DFT results

Fe₂As (iron arsenide) (No. 129) / rVV10, Reuss's bound, as under hydrostatic pressure / bulk modulus: 127 GPa; vs observed: bulk modulus = 168.6 GPa (high-pressure synchrotron X-ray diffraction)
Ba₃Cr₂O₈ (barium chromium oxide) (No. 166) / revPBE / lattice constant a: 5.881 Å / lattice constant c: 21.677 Å; vs observed: a = 5.745, c = 21.388 Å (296 K, diffraction)